Calculated properties

| compound | symmetry | case | method | remark | result | observed |
|---|---|---|---|---|---|---|
| AgCd2GaS4 | I-42m | - | DFT-LDA | - | formation energy -0.64 eV/atom | - |
| ordered Zn0.5Cd0.5O2 | P2_1/c | - | r2SCAN+rVV10 | - | hole mass (harmonic mean over directions) 1.136 m_e; energy of mixing from ZnO2 and CdO2 in the Pa-3 structure 24.11 meV/atom | - |
| Fr2NaTl3Cl6 | Amm2 | - | HISS+SOC | - | computed smallest direct gap 3.844 eV | - |
| Cs2Rb2NaAg3S4 | Fmm2 | - | GGA-PBEsol | - | volume 26.2 Å³/atom | - |
| D022 TaAl3 | I4/mmm | - | r²SCAN | - | density of states within about 0.4 eV of the Fermi level 0.161 states/eV per atom | - |
| Bi3SbTe4I4 | P3m1 | - | rVV10 | - | bulk modulus 24 GPa | - |
| tetragonal Cu2HgI4 | - | - | DFT-LDA | - | lowest optical phonon at the zone centre (negative if imaginary) 40.98 cm⁻¹ | - |
| BaRa2PbF8 | P4/mmm | - | GGA-PBEsol | - | bulk modulus 62 GPa | - |
| ZrCoAs | F-43m | +2.4% biaxial strain in the (001) plane, other dimensions held | TASK | - | computed band gap 1.44 eV | - |
| HfCu3SeS3 | R3m | - | PET-MAD-S 1.6 (machine-learned potential) | - | bulk modulus 33 GPa | - |
| SrCaYAgSe4 | P2/m | under biaxial strain of +0.8% in the (001) plane | PBE0 | - | computed smallest direct gap 2.965 eV | - |
| Ti4CuAg | P4/mmm | - | BEEF-vdW | - | formation energy -0.07 eV/atom | - |
| Cu2SnSb | R-3m | - | DFT-LDA | - | density of states within about 0.2 eV of the Fermi level 0.405 states/eV per atom; mean Fermi velocity 11.23 10⁵ m/s | - |
| rocksalt ZrN | - | uniaxial strain ε = +2.4% along [001] | revTPSS | - | volume 12.2 Å³/atom | unstrained ZrN (Fm-3m): volume = 11.99 Å³/atom (diffraction) |
| TiWAu | P-3m1 | - | OFR2 | - | formation energy -0.07 eV/atom | - |
| LaNiO3 | Imma | - | HSE | - | computed band gap 0.00 eV | LaNiO3 (R-3c): band gap = 0 eV (a metal, no gap) |
| Ta3ZrW2 | P4/mmm | - | DFT-LDA | - | computed band gap 0.00 eV | - |
| CsK2TlCl4 | P2/m | - | r²SCAN | - | lowest optical phonon at the zone centre (negative if imaginary) 31.24 cm⁻¹; mean electronic relative permittivity 2.635; long-wavelength refractive index (mean over directions) 1.623 | - |
| Al2NP | P3m1 | at 2.5 GPa | vdW-DF2 | - | volume 15.9 Å³/atom | - |
| Na2LiInBr2Cl4 | P1 | - | PET-MAD-S 1.6 (machine-learned potential) | - | bulk modulus 16 GPa | - |
| Sc3ZrCu2 | P4/mmm | under biaxial strain of -2.4% in the (001) plane | r²SCAN | - | lattice constant a 3.148 Å; lattice constant c 11.34 Å; density 5.219 g/cm³; mean distance to the nearest neighbour 2.839 Å; shortest distance from Cu to its first shell of neighbours 2.773 Å; longest distance from Cu to its first shell of neighbours 2.784 Å | - |
| CdAl2O4 | Pnma | - | r2SCAN+D3(BJ) | doubtful | hole mass (harmonic mean over directions) 3.174 m_e | - |
| MgBi4O8 | P-1 | -2% biaxial strain in the (001) plane | GGA-PBEsol | - | volume 14.7 Å³/atom | - |
| Cs2HgGeCl6 | Fm-3m | - | vdW-DF3-opt2 | - | computed smallest direct gap 1.429 eV | - |